Calculated properties

r2SCAN run on AgNbN2 (R-3m) finished: volume per atom = 13 Å^3/atom
PBEsol run on chromium tantalum nitride CrTaN2 (Cm) finished: volumetric mass density = 11.28 g/cm^3, average nearest-neighbour interatomic distance = 2.093 Å, lattice constant a = 5.006 Å, unit cell dimension b = 2.950 Å, c = 5.447 Å, conventional unit-cell parameter β = 107.3 degrees
r2SCAN+D3(BJ) run on C4H5NO3 (P212121), under an applied pressure of 3 GPa finished: volume per atom = 8 Å^3/atom [experiment: C4H5NO3 (P212121) at ambient pressure: volume = 9.41 Å³/atom (133 K, diffraction)]
rVV10 run on C18H14O2Se2 (P-1) finished: Hill shear modulus = 4.83 GPa, modulus of elasticity (Hill average) = 13.08 GPa, isotropic Poisson ratio (VRH) = 0.354
PBEsol run on indium gallium aluminum antimonide InGa2Al3Sb6 (R3) (remark: doubtful: the gap is so narrow that the bands may be inverted) finished: harmonic average of the effective mass of holes over crystal directions = 0.090 m_e
PBEsol run on lithium sulfide LiS (P63/mmc), biaxial ε∥ = +1.5%, (0001) plane finished: volume per atom = 16 Å^3/atom
r2SCAN run on HfTiSe2Te2 (P3m1), at 1.5 GPa finished: DOS within ~0.2 eV of EF = 0.264 states/eV per atom
PBEsol run on Bi2TeO6 (Cmce), under an applied pressure of 3 GPa finished: electron effective mass = 0.46 m_e